First-principles data

When double perovskite Ca2LaNbO6 (+1% uniaxial strain along [001], other dimensions held) is calculated with r2SCAN, the avg. NN distance r_NN is 2.103 Å, the shortest bond length from Nb to its first coordination sphere is 1.982 Å and the d_max from Nb to its first coordination shell is 2.026 Å.
We ran PBEsol on YInRu2O7 (Imma) (remark: not the ground state) and found that its magnetization M is 0.19 μB per atom.
When Al3As2Sb (P-3m1) is calculated with PET-OMat-S (machine-learned potential), the incompressibility is 70 GPa.
We ran SCAN on AlB2-type TaB2 (P6/mmm) and found that its theoretical E_gap is 0.00 eV. When it is measured, the band gap is 0 eV (metallic, no gap).
When BeO (Fm-3m) is calculated with LDA, the static dielectric constant ε_0 is 198.0. As measured, BeO (P63mc) has a static permittivity of 6.8 (ceramic).
We ran WC on Mg2Sc6O (Fm-3m) and found that its mean density of states in a window of roughly ±0.2 eV centred on E_F is 1.103 states/eV per atom.
When V2CrRh5 (Amm2) (Amm2 order with 100% unlike pairs) is calculated with OFR2 (remark: not the ground state), the mean density of states in a window of roughly ±0.4 eV centred on E_F is 0.846 states/eV per atom, the spin polarisation of the electronic states near the Fermi level is -5.92 % and the highest spin magnetic moment among all atomic sites is 2.366 Bohr magnetons.
We ran r2SCAN on Mg3Al2S6 (R3) and found that its hole effective mass (harmonic mean over directions) is 2.119 m_e, its shear modulus (VRH average) is 20.89 GPa, its Hill Young's modulus E_H is 54.06 GPa, its elastic constant C11 is 69.00 GPa and its elastic constant C12 is 28.51 GPa.
We ran r2SCAN on AgSbTe2 (R-3m) and found that its incompressibility is 54 GPa. When AgSbTe2 (rocksalt (B1), disordered Ag/Sb, Fm-3m) is measured, the bulk modulus is 45 GPa (powder, 300 K, high-pressure X-ray diffraction).
When Pb3Cu2O5 (Immm) is calculated with SevenNet-l3i5 (machine-learned potential) (remark: without LO-TO splitting), the highest Γ-point phonon frequency is 453 cm-1.
When ZrCr2AlC2 (P6_3/mmc) (on the lattice of TiCr2AlC2) is calculated with PBEsol, the mean density of states in a window of roughly ±0.4 eV centred on E_F is 0.707 states/eV per atom, the shear modulus (VRH average) is 160.7 GPa, the Hill Young's modulus E_H is 404.6 GPa, the elastic constant C11 is 467.3 GPa, the elastic constant C12 is 175.9 GPa and the elastic constant C13 is 198.0 GPa.
We ran N12 on Sr2AgBi (Fm-3m) and found that its elastic Debye temperature θ_D is 195.9 K.
When Pt2Cu3Al5 (P4/mmm) (+3.6% uniaxial strain along [110]) is calculated with WC, the mean density of states in a window of roughly ±0.2 eV centred on E_F is 0.278 states/eV per atom.
We ran r2SCAN+D3(BJ) on HfSe3 (Cmcm) (-0.5% biaxial strain in the (010) plane) and found that its energy relative to the unstrained structure is 0.514 meV atom⁻¹ and its average in-plane stress (tensile positive) is -0.672 GPa.
When LaY2O4I (P4/mmm) is calculated with r2SCAN0, the theoretical E_g^dir is 4.261 eV.
When epsilon-InSe is calculated with GW (G0W0@HSE06), the theoretical E_gap is 1.57 eV. When InSe (P-6m2) is measured, the band gap is 1.31 eV (4 K, near-band-edge photoluminescence peak).